First-principles data

Formula & Space group & System & Theory & Remark & Volume [Å³ per atom] & experimental value \\
\hline
GeSiO4 & P21/c & - & DFT-PBEsol & - & 8.6 & - \\
Au5Ag & Cmmm, No. 65 & ε_[010] = -1%, uniaxial & EAM (force field) & - & 16.9 & - \\
Ti2AlN & P6_3/mmc, No. 194 & ε_[1-100] = -1%, uniaxial & DFT (LDA) & - & 12.5 & - \\
Sc2ZrN3 & Immm, No. 71 & - & r²SCAN+SOC & - & 11.6 & - \\
Sn2TiSe4Te2 & C2/m, No. 12 & at p = 6 GPa & DFT (LDA) & - & 22.7 & - \\
ScCo2Sn & Fm-3m & - & HISS & doubtful & 16.4 & volume = 14.81 Å³/atom (diffraction) \\
PbHg2Zn2Se5 & I-4m2 & - & DFT-HSE06 & - & 28.5 & - \\
Ag3TiAl4 & P4/mmm, No. 123 & - & DFT-PBEsol & - & 16.0 & - \\
V4WRu & Cmmm, No. 65 & (001) biaxial strain, ε = -2% & r²SCAN+D3(BJ) & - & 13.1 & - \\
ordered CdS0.8Se0.2 & R3m, No. 160 & - & Stillinger-Weber (force field) & - & 25.4 & - \\
YVCu2Te4 & P2/m, No. 10 & - & DFT-PBEsol & - & 25.4 & - \\
PbCdSnS3 & P3m1, No. 156 & (0001) biaxial strain, ε = +1.5% & DFT (LDA) & - & 22.5 & - \\